Calculated properties

MS2 run on CdI₂, nanosheet finished: m_e* = 0.48 m_0
PBEsol run on tetragonal CoLaAsO [P4/nmm], pressurized to 4 GPa finished: total magnetic moment per atom = 0.13 μ_B/atom [lab value: CoLaAsO (P4/nmm) at ambient pressure: saturation moment per atom 0.0875 μB (polycrystal, SQUID magnetisation extrapolated to 0 K)]
PBE run on tetragonal SnTi₂Ba₃O₉ [P4/mmm], (100) biaxial strain, ε_∥ = +2.4%, ε_⊥ = 0 finished: m_e* = 0.36 m_0
HSE06 run on Ga₂SnTe₄, nanosheet (remark: doubtful: this k-mesh is coarse for a metal) finished: vacuum work function = 5.14 eV
SevenNet-0 (machine-learned potential) run on monoclinic Ga₂Ir₂Y₃Sb₂ [C2/m] finished: ΔH_f = -0.80 eV/atom
PBE+D3(BJ) run on tetragonal Ga₄InAs₂Sb₃ [I4̄m2] (remark: doubtful: it includes the strain energy of another functional's geometry) finished: ΔH_f = -0.11 eV/atom
LDA run on monoclinic Hf₆C₅N [C2/m] finished: D(E) averaged from about 0.4 eV below to about 0.4 eV above E_F = 0.157 states/eV per atom
PBE+D3(BJ) run on trigonal In₂SSe₂ [P3m1], pressurized to 1.5 GPa finished: calculated E_gap = 0.00 eV
PBE run on ZrO2 [Pca21], +3% uniaxial strain along [010] finished: E_strained − E_unstrained = 9.566 meV per atom, axial stress under uniaxial loading (tensile positive) = 9.102 GPa
HSEsol run on Ga2Al2As3Bi [Pm], +1.5% biaxial strain in the (001) plane (remark: doubtful: the step to a band edge, which was taken from another method's bands, may not hold here) finished: calculated E_gap = 0.00 eV
PBE run on orthorhombic V₂Nb₄As₅ [Ibam] finished: a = 7.709 angstrom, lattice constant b = 18.15 angstrom, lattice parameter c = 5.100 angstrom
PBEsol run on CdCl₂, nanosheet, in-plane strain: +1.6%, biaxial finished: conduction band minimum below the vacuum level = 4.04 eV
HSE06 run on SnI₂, nanosheet finished: ionization potential = 6.51 eV
PBE run on PbHgSTe [P3m1] finished: ΔH_f = -0.15 eV/atom
r2SCAN run on cubic BiBaLiTeO₆ [F4̄3m] (remark: doubtful) finished: hole effective mass (harmonic mean over directions) = 1.406 m_0
PBE+D3(BJ) run on trigonal Bi₂O₃ [P3̄m1] finished: m_e* = 0.25 m_0